Simulation summary

Q: What does Tsu-Esaki tunnelling with the PBEsol/HSE06 barrier and PBEsol band mass give for the TiN/HfO2 (2.75 nm)/SiO2 (0.4 nm) stack with 1 Sc in the cap plane, 3 vacancies in the oxygen plane and 4 vacancies in the contact plane?
A: The log₁₀ of the gate dielectric leakage is -5.20 A/cm².

Q: What does HSE06+D3 give for Cs2Ba2Mg3C6O18 in No. 148?
A: The volume is 13.2 Å^3/atom.

Task: estimate the r2SCAN+rVV10 result for CaB2C2 in No. 140.
Answer: E_f -0.44 eV/atom

Q: What does rev-vdW-DF2 give for Ag2MgF4 in I4/mmm?
A: The E_f is -2.10 eV/atom.

Task: estimate the r2SCAN+rVV10 result for LiSbTeO6 in No. 149.
Answer: theoretical band gap 3.13 eV

Task: estimate the r²SCAN result for Tm2Ge2O7 in No. 12.
Answer: ρ 6.61 g/cm3

Q: What does DD-r2SCANH with spin-orbit coupling give for RbGeBr3 in No. 33?
A: The E_g^dir − E_g (DD-r2SCANH) is 0.00 eV.

In experiments on K3SbSe4 (R3c), the volume is 31.74 Å³/atom (diffraction).
Q: What does r2SCAN+rVV10 give for K3SbSe4 in No. 161?
A: The volume is 31.4 Å^3/atom.